Computed values

According to DFT-HSE06, the neutral P vacancy (site 4 of 6) in InAl2P3 (space group P3m1) (periodic cell with 48 atoms) (remark: doubtful) has a net spin moment of the cell of 0.500 μB and a largest spin moment on one atom of 0.066 μB.
At the r²SCAN+D3(BJ) level, O substituting for S (site 1 of 4) in HfZr2TiS8 (space group P-3m1) (1 in 24) shows a lattice constant a of 3.582 Å, a lattice constant c of 23.24 Å, a mean distance from the doped site to its 3 nearest neighbours of 2.096 Å and a change in volume per atom of -1.005 %.
According to r²SCAN-L, a Ni2HfGe2(1 0 0) slab (space group P4/nmm) (d_slab = 7.5 Å) (remark: doubtful: it includes the strain energy of another functional's geometry) has a surface energy of 1.48 J/m2.
According to r²SCAN+D3(BJ)-ATM, a CaYSe2F(1 0 0) slab (space group P4/nmm) (d_slab = 5.9 Å) (remark: doubtful: the cell's symmetry or starting geometry may have kept it from a lower structure) has an ionization energy of 4.75 eV.
According to DFT-r2SCAN, ScNbC2 (space group P63/mmc) has a density of states within about 0.4 eV of the Fermi level of 0.249 states/eV per atom.
At the DFT-PBEsol level, MgGa5 (space group C2/m) shows a density of states within about 0.4 eV of the Fermi level of 0.364 states/eV per atom.
At the MACE-MPA-0 (machine-learned potential) level, Zr6CN4O (space group C2) shows a transverse speed of sound in a polycrystal of 4.235 km/s and an elastic Debye temperature of 606.6 K.
According to optPBE-vdW, CoNi11Zn4C2 (space group Fmmm) has a net moment of 0.07 μB/atom.
According to DFT (LDA), an AlB2PAs2(1 0 0) slab (space group Imm2) (d_slab = 7.0 Å) has an ionization energy of 5.55 eV.
According to DFT-r2SCAN, Hf4Ta4Mn7Ru (space group P-43m) has a net moment of 0.09 μB/atom.
At the rev-vdW-DF2 level, a LaPtAlSi2(1 0 0) slab (space group I4mm) (d_slab = 6.5 Å) shows a density of states within about 0.2 eV of the Fermi level of 0.444 states/eV per atom.
At the DFT-r2SCAN level, Ta11Nb (space group Cmmm) shows a lattice constant a of 4.668 Å, a lattice constant b of 14.01 Å, a lattice constant c of 6.623 Å, a density of 15.97 g/cm³, a mean distance to the nearest neighbour of 2.853 Å and a shortest distance between two atoms of 2.849 Å.
According to PBEsol+DMFT, Sc2MnNiO6 (space group P21/c) (remark: not the ground state) has a largest lasting moment of a d shell in the paramagnet of 2.931 μB and a largest instantaneous moment of a d shell of 3.121 μB.
At the MS0 level, tin disulfide (space group I-42d) shows a calculated smallest direct gap of 2.477 eV. Experiment gives SnS2 (P-3m1) a smallest direct gap of 2.88 eV (optical measurement).
According to DFT-r2SCAN, Ba6Se4S (space group C2/m) has a calculated band gap of 0.00 eV.
According to DFT-PBEsol, a CsMgTlCl6(11-20) slab (space group P312) (d_slab = 13.3 Å) has an electron affinity of 5.26 eV.